Computed values

Na3AsSe3 in P213
functional: PET-OMat-S (machine-learned potential)
formation energy from the elements: -0.81 eV atom⁻¹

NiSi (nickel monosilicide) in Pmmn, (110) slab, 8.9 Å thin film
functional: WC
density of electronic states g(E) within roughly 0.2 eV on either side of the Fermi level: 0.259 states/eV per atom

HfTi4N5(001) surface in Immm, 15.1 Å thin film
functional: DFT (PBEsol)
work function: 3.12 eV

HfZr2CN2(010) surface in Imm2, 4.6 Å thin film
functional: DFT (PBEsol)
work function: 2.51 eV

MnFeAlGaF10 in Cm
functional: PBE+U
remark: doubtful: it includes the strain energy of another functional's geometry
mixing energy relative to MnFeGa2F10 and MnFeAl2F10 in the C2/m structure: 4.013 meV atom⁻¹

WSeS (tungsten sulfoselenide), substitutional As on the Se site in a sheet, 25% As doping
functional: LAK
calculated maximum bandgap in the neighbourhood of the Fermi energy: 1.498 eV
calculated HOMO-LUMO gap: 0.000 eV

Y2Pd2Pb in P4/mbm
functional: DFT (PBEsol)
volume: 21.8 Å³ per atom
expt.: volume 21.95 Å³/atom (diffraction)

Sb2SeSTe in P2/m, substitutional Pb on the Sb site (next to 2 S, 1 Se and 3 Te), substituted fraction x = 1/16
functional: DFT-LDA
calculated maximum bandgap in the neighbourhood of the Fermi energy: 0.379 eV
calculated HOMO-LUMO gap: 0.000 eV

ScInN2, (010)-cut slab, slab thickness of about 9 Å
functional: LAK
E_vac − E_CBM: 2.38 eV

TaMoS4 in C2/m, two-dimensional crystal, 1-layer
functional: rev-vdW-DF2
density of electronic states g(E) within roughly 0.2 eV on either side of the Fermi level: 0.456 states/eV per atom

RhCu2 in I4/mmm
functional: DFT (PBEsol)
volume: 12.2 Å³ per atom

zinc-blende aluminum antimonide, neutral Al vacancy, 32-atom supercell
functional: HSEsol
remark: doubtful: the moment doesn't fit the electron count, so bands are partly filled on this k-mesh
calculated maximum bandgap in the neighbourhood of the Fermi energy: 1.289 eV
calculated HOMO-LUMO gap: 0.000 eV
M_tot per cell: 0.718 μ_B
max. atomic spin moment ms: 0.040 μ_B
expt.: undoped AlSb (zincblende, F-43m): band gap 1.58 eV (300 K)